Simulation summary

With r²SCAN+rVV10, we obtain for Al3 B5 N8 (space group Pmm2, No. 25) a calculated direct gap E_g,dir of 3.526 eV. Calculations on zircon-type ScPO4 (space group I41/amd) with HSE06 yield a calculated direct gap E_g,dir of 7.065 eV. With rSCAN, we obtain for In1 Sb3 Se1 Te5 (space group Cm, No. 8) (in the BiSb3SeTe5 lattice) (remark: doubtful: the gap is so narrow that the bands may be crossed or inverted) a calculated direct gap E_g,dir of 0.404 eV. With HSE06, we obtain for KLaZr2Se6 (space group P4/mmm) (at 3 GPa) (remark: doubtful: the step to a band edge, which was taken from another method's bands, may not hold here) a calculated direct gap E_g,dir of 0.789 eV. With PBEsol0, we obtain for ordered CsPbCl1.5I0.5Br (space group Pmm2, No. 25) (ε_biax = +2% in the (001) plane, all other strains zero) a calculated direct gap E_g,dir of 2.995 eV. With PBEsol, we obtain for Cd1 Cu2 O4 W1 (space group I4mm, No. 107) (external pressure of 16 GPa) (remark: doubtful) a calculated direct gap E_g,dir of 0.962 eV. Measurements on ZrO2 (tetragonal, P42/nmc) find a smallest direct gap of 5.87 eV (film, nanostructure, 5 nm layers in Al2O3 nanolaminate, Al2O3 absorption subtracted, optical transmission and reflection). With HSE06@PBE, we obtain for tetragonal ZrO2 (uniaxial strain ε = +1.2% along [001]) a calculated direct gap E_g,dir of 6.214 eV. With HSEsol, we obtain for a two-dimensional crystal of Ge1 S1 (biaxial strain ε_∥ = -0.5%) a calculated direct gap E_g,dir of 2.575 eV. With HSE06, we obtain for a two-dimensional crystal of ordered SnS0.25Se0.25Te0.5 a calculated direct gap E_g,dir of 1.096 eV. In experiments on unstrained WO3 (P21/c), the smallest direct gap is 3.5 eV (direct optical gap, photoelectrochemical). Calculations on cubic WO3 (+0.8% equibiaxial strain in (001)) with r²SCAN yield a calculated direct gap E_g,dir of 1.984 eV. As measured, SiO2 (P42/mnm) has an optical gap of 8.75 eV (single crystal, 290 K, optical absorption threshold). With LDA, we obtain for stishovite (SiO2) (space group P42/mnm) a calculated direct gap E_g,dir of 5.688 eV. With PBE, we obtain for As1 O6 Pb1 Sb1 (space group P-31c, No. 163) a calculated direct gap E_g,dir of 2.452 eV.